- BaCu3O4 [Cmmm, orthorhombic], uniaxial strain ε = -0.75% along [100]: DFT (PBEsol) (remark: doubtful) maximum local spin moment 0.181 μB, energy relative to the unstrained structure 0.530 meV atom⁻¹
- LaMn2Si2N [Cmmm, orthorhombic]: hybrid DFT (HSE06) computed electronic band gap 0.0 eV
- CrV2WN4 [P-6m2, hexagonal], under uniaxial strain of +3% in the [0001] direction, other dimensions fixed: PBEsol+DMFT maximum PM-phase persistent d-shell moment 0.719 μB, instantaneous d-shell moment (maximum over sites) 2.071 μB, quasiparticle mass renormalisation 1.425
- HfAl3C2N2 [C2/m]: MS-PBEl electronic DOS in a window of about ±0.2 eV centered on the Fermi energy 0.245 states/eV per atom
- LiAgIn2Se4 [I-4, tetragonal]: MACE-MPA-0 (machine-learned potential) lowest zone-center optical phonon frequency (negative if imaginary) 40.15 cm⁻¹
- PbF4 [C2/c, monoclinic]: HSE06+D3 computed direct gap E_g,dir 2.783 eV
- Sn2S3Se [P3m1], +1% biaxial strain in the (0001) plane: HSE06@PBE computed electronic band gap 1.5 eV
- La2RhIn4Pb2 [I4/mmm, tetragonal]: hybrid DFT (HSE06) E_f -0.7 eV atom⁻¹
- W2C [Pnma]: GAM cell volume per atom 12 Å³ per atom
- TiRh4Zn2Ge [P4/mmm, tetragonal]: DFT (PBEsol) electronic DOS in a window of about ±0.2 eV centered on the Fermi energy 0.301 states/eV per atom, Voigt–Reuss–Hill shear modulus 75.98 GPa, polycrystalline Young's modulus (Hill) 204.2 GPa, C11 328.9 GPa, C12 133.2 GPa, C13 195.0 GPa
- Sr2P2O5 [Immm, orthorhombic], using the Sr2B2O5 cell parameters: DFT (PBEsol) electronic DOS in a window of about ±0.2 eV centered on the Fermi energy 0.338 states/eV per atom
- PbBiPO6 [P312, trigonal]: LMBJ average electron effective mass 0.52 m_0
- C6H6N4O2 [P-1, triclinic], biaxially strained by -2% in the (100) plane: HISS (remark: doubtful) reciprocal of the direction-averaged inverse hole effective mass 4.574 m_0
- C6H12N2O4 [P-1, triclinic]: HSE06+D3 a 5.006 Å, lattice parameter b 5.595 Å, unit-cell edge length c 7.257 Å, density 1.509 g/cm³, average nearest-neighbor distance 1.114 Å, shortest N–X distance (X in the first shell) 1.030 Å [lab value: a = 5.068, b = 5.592, c = 7.247 Å (single crystal, 120 K, single-crystal X-ray diffraction, on the paper's own axes)]
- Ga3Sc5N7P [P3m1, trigonal], using the Ga3Al5N7P cell parameters: DFT (PBEsol) electronic DOS in a window of about ±0.4 eV centered on the Fermi energy 0.245 states/eV per atom
- MgSc2Rh [P4/mmm, tetragonal], using the MgSc2Co cell parameters: DFT (r2SCAN) average nearest-neighbor distance 2.877 Å, mean distance between the rhodium site and the 8 closest atoms 2.772 Å
- Ir7Al [I4/mmm, tetragonal]: HSE12 cell volume per atom 14 Å³ per atom
- CaCuAuSn2 [P1, triclinic]: hybrid DFT (HSE06) (remark: doubtful: it includes the strain energy of another functional's geometry) E_f -0.4 eV atom⁻¹
- MgNbRuAl [F-43m, cubic]: N12 Voigt–Reuss–Hill shear modulus 64.50 GPa, polycrystalline Young's modulus (Hill) 170.1 GPa, C11 204.6 GPa, C12 131.6 GPa, C44 94.47 GPa
- Mg4La4N4SO3 [Cm, monoclinic], biaxially strained by +4.5% in the (001) plane: DFT (PBEsol) cell volume per atom 17 Å³ per atom
- Ta3Os [Pm-3n, cubic]: hybrid DFT (HSE06) electronic DOS in a window of about ±0.2 eV centered on the Fermi energy 0.451 states/eV per atom
- C14H8Hg2I4S6 [P-1, triclinic], biaxially strained by +0.75% in the (001) plane: HSE06+D3 computed direct gap E_g,dir 2.753 eV, energy relative to the unstrained structure -0.153 meV atom⁻¹, average in-plane normal stress (+ tensile, − compressive) 0.072 GPa
- V2Re2STe7 [P3m1]: DFT (r2SCAN) net spin moment 0.3 μB per atom
- Hf2CoMg [F-43m, cubic]: hybrid DFT (HSE06) computed electronic band gap 0.0 eV